ReGe53 (F-43m, #216) / DFT-r2SCAN / computed band gap Eg: 0.00 eV
BaGa2GeSe6 (P1, #1) / G0W0 with spin-orbit coupling / computed band gap Eg: 3.11 eV [observed: BaGa2GeSe6 (trigonal, R3): band gap = 2.22 eV]
AgI (F-43m) / QSGW with the vertex / quasiparticle band gap from QSGW including vertex corrections: 3.12 eV / vertex-corrected QSGW direct band gap: 3.12 eV [observed: band gap = 2.8 eV (zincblende)]
Cd5SeS4 (Cmc21), carriers: holes / DFT-HSE06 / smallest HSE06-calculated vertical energy distance from the hole band to the next band near the VB edge: 0.02 eV
MnBe2Si (R3m, #160), (11-23)-oriented surface / DFT-r2SCAN / surface formation energy: 1.43 J/m²
BaMgPF (P4/nmm) / PBE0 / computed smallest direct band-gap energy Eg,dir: 3.13 eV / D_calc: 3.97 g/cm3 / decomposition energy ΔEd (compound minus competing phases): -19 meV per atom
ScInN2 (Pna21) / DFT-HSE06 / min[E_CB2(k) − E_CB1(k)] for k near the CBM (HSE06, up to 5 eV): 1.49 eV
Sr2Mg(BO3)2 (C2/m, #12) / DFT-HSE06 / computed smallest direct band-gap energy Eg,dir: 6.52 eV [observed: optical gap = 7.21 eV (single crystal, UV cut-off edge in transmission)]
CdSbP (C2, #5) / DFT-HSE06 / computed band gap Eg: 0.71 eV
WSiO5 (Pnma) / DFT-r2SCAN / D_calc: 4.83 g/cm3 / decomposition energy ΔEd (compound minus competing phases): 53 meV per atom / cohesive energy: 6.40 eV atom⁻¹
Sc11Ga20RuO48 (P1, #1) / DFT-r2SCAN / largest local moment: 0.67 μB / magnetic polarization J: 0.01 T
Sr8Pd23AuO32 (I-4m2, #119) / DFT-r2SCAN / incompressibility: 172 GPa
Ca3Al3N5 (P-1, #2) / DFT-HSE06 / computed smallest direct band-gap energy Eg,dir: 4.01 eV
Ba3Lu4O9 (R3, #146) / DFT-HSE06 / computed smallest direct band-gap energy Eg,dir: 5.07 eV / computed band gap with SOC: 5.04 eV / D_calc: 8.03 g/cm3 / decomposition energy ΔEd (compound minus competing phases): -9 meV per atom [observed: band gap = 5.64 eV (powder, diffuse reflectance)]
Sc5HfN4 (C2/m) / DFT-r2SCAN / net magnetic moment μ: 0.00 Bohr magnetons per atom
Rb2PdSe2 (Immm, #71) / r²SCAN+rVV10 / incompressibility: 33 GPa
Ba8La15SbO32 (R-3m), (10-11) surface / DFT-r2SCAN (remark: may be polar) / surface formation energy: 0.82 J/m²
pyrochlore Y2Ge2O7 (Fd-3m, #227) / HSE06 with spin-orbit coupling where it matters, over all directions / conduction-band effective mass: 0.35 m₀
TaNbB (Cmcm) / DFT-r2SCAN / net magnetic moment μ: 0.00 Bohr magnetons per atom
Bi6RuO12 (P-1, #2) / DFT-r2SCAN / incompressibility: 81 GPa
Li2Ba4Cd3P6 (Cmcm, #63) / DFT-r2SCAN / high-frequency dielectric constant ε∞ (r2SCAN): 9.44
AlAsO4 (I-4, #82) / DD-r²SCANH with spin-orbit coupling / computed band gap Eg: 9.57 eV
TiWNi6 (Pmm2, #25) / DFT-r2SCAN / net magnetic moment μ: 0.00 Bohr magnetons per atom
ZnSnBiAs (R3m, #160), face: (0 0 1) / RPBE (remark: on (0001)) / potential of zero charge (RPBE): -0.57 V / EDL capacitance calculated with the RPBE functional: 14.7 μF/cm²